{"formula": "RuNbN", "sg": "No. 129", "xc": "WC", "computed E_gap [eV]": 0.0}
{"formula": "AlB2-type TaB₂", "xc": "PET-OMat-S (machine-learned potential)", "Voigt–Reuss–Hill shear modulus [GPa]": 200.4, "isotropic Young's modulus in the Voigt–Reuss–Hill (VRH) scheme [GPa]": 489.3, "C11 [GPa]": 593.9, "C12 [GPa]": 134.1, "C13 [GPa]": 197.3, "C33 [GPa]": 406.7, "expt.": "shear modulus 228 GPa (powder), Young's modulus 551 GPa"}